crystal, symmetry, functional, volume [Å³/atom], expt.
CoSn₈, "P6̄2m, no. 189", r2SCAN, 25.2, -
wurtzite-derived zinc silicon nitride, -, HSE06, 10.3, -
La₃Mo₁₄O₃₀, "P1, no. 1", r²SCAN+U, 12.4, -
NdFe₂Al, "Pmma, no. 51", r2SCAN, 18.4, -
Sc₄SiS₂, "Cmc2₁, no. 36", r2SCAN, 19.4, -
Cu₂HgSiTeS₃, "Cm, no. 8", r2SCAN, 21.3, -
Ga₂SiTe, "I4̄2d, no. 122", r²SCAN+rVV10, 25.5, -
Sm₂CuS, "Cmcm, no. 63", r²SCAN+rVV10, 22.8, -
Cu2Al2Se3S, C2, r²SCAN+rVV10, 20.5, -
ordered In₀.₅Al₀.₅Sb, "I4̄2d, no. 122", r²SCAN+rVV10, 31.7, -
K₂SiP₂, "Ibam, no. 72", LAK, 27.0, -
Bi₂TeS₂, "R3̄m, no. 166", r²SCAN+rVV10, 28.9, -
Hf₄NbC₅, "R3̄m, no. 166", r2SCAN, 12.2, -
Ag₃TiTe₄, "P4̄3m, no. 215", r²SCAN+rVV10, 32.0, -
AgCuZnGeTe₄, "I4̄, no. 82", r2SCAN, 28.8, -
MgMn8Si10O30, P1, HSE06, 11.6, -
MgMnO3, R-3, HSE06, 9.6, -
LaCu₇O₁₂, "Im3̄, no. 204", r²SCAN+U, 9.7, -
chalcopyrite silver aluminium selenide, -, HSE06+D3, 23.7, volume = 23.83 Å³/atom (diffraction)
zinc pyroarsenate (Zn₂As₂O₇), "Fd3̄m, no. 227", HSE06, 9.6, "Zn2As2O7 (C2/c): volume = 12.13 Å³/atom (240 K, diffraction)"
Al2GeS, I-42d, r2SCAN, 21.9, -
MnNi₅, "Cmmm, no. 65", r2SCAN, 11.0, -
ordered MoSe₀.₅S₁.₅, "P3m1, no. 156", r²SCAN+rVV10, 18.7, -
Ca₂VO₃, "C2/m, no. 12", r²SCAN+U, 12.3, -